Ti6AlInC2 in Fm-3m / PET-MAD-S 1.6 (machine-learned potential) / shear modulus (Hill average): 73.03 GPa / Young's modulus (Hill average): 188.4 GPa / highest zone-centre vibration of the computed cell: 641.5 cm⁻¹ / energy of mixing from Ti3AlC and Ti3InC in the Pm-3m structure: 1.410 meV/atom / Poisson's ratio (Hill average): 0.290 / longitudinal speed of sound in a polycrystal: 6.967 km/s
w-indium mononitride / DFT-PBEsol / shear modulus (Hill average): 53.77 GPa / Young's modulus (Hill average): 142.5 GPa / elastic constant C11: 214.7 GPa / elastic constant C12: 107.1 GPa / elastic constant C13: 89.12 GPa / elastic constant C33: 222.3 GPa; vs experimental value: C12 104 GPa (wurtzite, 300 K); InN (P63mc): C11 225 GPa (film, grazing-incidence inelastic x-ray scattering), C13 108 GPa (film, grazing-incidence inelastic x-ray scattering), C33 265 GPa (film, grazing-incidence inelastic x-ray scattering)
rock-salt hafnium(IV) carbide, at a pressure of 12 GPa / PET-OMAD-S (machine-learned potential) / shear modulus (Hill average): 175.5 GPa / Young's modulus (Hill average): 434.5 GPa / elastic constant C11: 627.8 GPa / elastic constant C12: 100.5 GPa / elastic constant C44: 132.9 GPa / Poisson's ratio (Hill average): 0.238; vs experimental value: HfC (B1 NaCl, Fm-3m) at ambient pressure: C11 500 GPa (298 K), C12 114 GPa (298 K), C44 180 GPa (298 K); HfC (Fm-3m) at ambient pressure: shear modulus 179 GPa (ceramic, 298 K, self-bonded sintered compact); HfC (cubic, Fm-3m) at ambient pressure: Poisson's ratio 0.18; HfC (face-centered cubic, Fm-3m) at ambient pressure: Young's modulus 425 GPa
GaAlN2 in R-3m / DFT-PBEsol / shear modulus (Hill average): 177.5 GPa / Young's modulus (Hill average): 429.9 GPa / elastic constant C11: 544.5 GPa / elastic constant C12: 122.9 GPa / elastic constant C13: 77.49 GPa
zinc-blende aluminum monophosphide / DFT-PBEsol / shear modulus (Hill average): 45.99 GPa / Young's modulus (Hill average): 117.3 GPa / elastic constant C11: 128.3 GPa / elastic constant C12: 66.16 GPa / elastic constant C44: 59.80 GPa / Poisson's ratio (Hill average): 0.275
Li2CaPbO4 in I-42m / MACE-MPA-0 (machine-learned potential) / shear modulus (Hill average): 18.90 GPa / Young's modulus (Hill average): 51.53 GPa / elastic constant C11: 178.3 GPa / elastic constant C12: 47.21 GPa / elastic constant C13: 44.48 GPa / elastic constant C33: 50.61 GPa
Zn4Te3O in P-43m / DFT-PBEsol / shear modulus (Hill average): 18.08 GPa / Young's modulus (Hill average): 49.50 GPa / highest zone-centre vibration of the computed cell: 341.6 cm⁻¹ / energy of mixing from ZnTe and ZnO in the F-43m structure: 188.8 meV/atom / Poisson's ratio (Hill average): 0.369 / longitudinal speed of sound in a polycrystal: 3.823 km/s
HfMoCP in P3m1 / PET-OMAD-S (machine-learned potential) / shear modulus (Hill average): 118.6 GPa / Young's modulus (Hill average): 300.0 GPa / elastic constant C11: 323.1 GPa / elastic constant C12: 115.1 GPa / elastic constant C13: 156.7 GPa / elastic constant C33: 441.3 GPa
BaScGeH in P-6m2 / PET-OMAD-S (machine-learned potential) / shear modulus (Hill average): 28.29 GPa / Young's modulus (Hill average): 70.56 GPa / Poisson's ratio (Hill average): 0.247 / longitudinal speed of sound in a polycrystal: 4.186 km/s / transverse speed of sound in a polycrystal: 2.426 km/s / elastic Debye temperature: 285.6 K
InAl2P2As in I-4m2 / PET-OMat-S+D3(BJ) (machine-learned potential) / shear modulus (Hill average): 37.40 GPa / Young's modulus (Hill average): 96.31 GPa / elastic constant C11: 134.0 GPa / elastic constant C12: 33.79 GPa / elastic constant C13: 59.22 GPa / elastic constant C33: 107.1 GPa
zinc-blende aluminium arsenide, uniaxial [110] strain of -1.5% / DFT-PBEsol / shear modulus (Hill average): 39.59 GPa / Young's modulus (Hill average): 100.9 GPa / energy relative to the unstrained cell: 1.763 meV/atom / uniaxial stress, positive in tension: -1.633 GPa / Poisson's ratio (Hill average): 0.275; vs experimental value: unstrained AlAs (F-43m): shear modulus 44 GPa, Young's modulus 116 GPa, Poisson's ratio 0.27
cubic cadmium(II) telluride / DFT-PBEsol / shear modulus (Hill average): 14.05 GPa / Young's modulus (Hill average): 37.87 GPa / elastic constant C11: 52.70 GPa / elastic constant C12: 35.70 GPa / elastic constant C44: 19.68 GPa; vs experimental value: shear modulus 14.2 GPa, Young's modulus 38.4 GPa, C11 53 GPa (zincblende), C12 36.8 GPa (298 K), C44 20.95 GPa (zincblende, 77 K)
OsAl2 in I4/mmm, -1% biaxial strain in the (110) plane / DFT-PBEsol / shear modulus (Hill average): 157.6 GPa / Young's modulus (Hill average): 379.8 GPa / energy relative to the unstrained cell: 4.082 meV/atom / mean in-plane stress, positive in tension: -4.825 GPa / Poisson's ratio (Hill average): 0.205
antifluorite dimagnesium germanide / PET-OMAD-S (machine-learned potential) / shear modulus (Hill average): 35.30 GPa / Young's modulus (Hill average): 85.24 GPa / elastic constant C11: 95.54 GPa / elastic constant C12: 25.04 GPa / elastic constant C44: 35.33 GPa / Poisson's ratio (Hill average): 0.207; vs experimental value: shear modulus 46.9 GPa (single crystal, isotropic average of measured single-crystal elastic constants), C11 117.9 GPa, C12 23 GPa, C44 47 GPa (single crystal, 298 K, adiabatic)
ordered Mg0.5Zn0.5O in R-3m, uniaxial [1-100] strain of +1.6% / DFT-PBEsol / shear modulus (Hill average): 82.10 GPa / Young's modulus (Hill average): 211.5 GPa / energy relative to the unstrained cell: 1.551 meV/atom / uniaxial stress, positive in tension: 3.665 GPa / Poisson's ratio (Hill average): 0.288
Ga3P2N in I-4m2 / DFT-PBEsol / shear modulus (Hill average): 60.76 GPa / Young's modulus (Hill average): 152.9 GPa / elastic constant C11: 202.3 GPa / elastic constant C12: 42.10 GPa / elastic constant C13: 77.19 GPa